DFT results

formula; case; method; calculated band gap [eV]; measured
calcite-type BInO3; ε_[1-100] = -1%, uniaxial; HSE06@PBE; 4.62; unstrained BInO3 (R-3c): band gap = 5.4 eV (powder)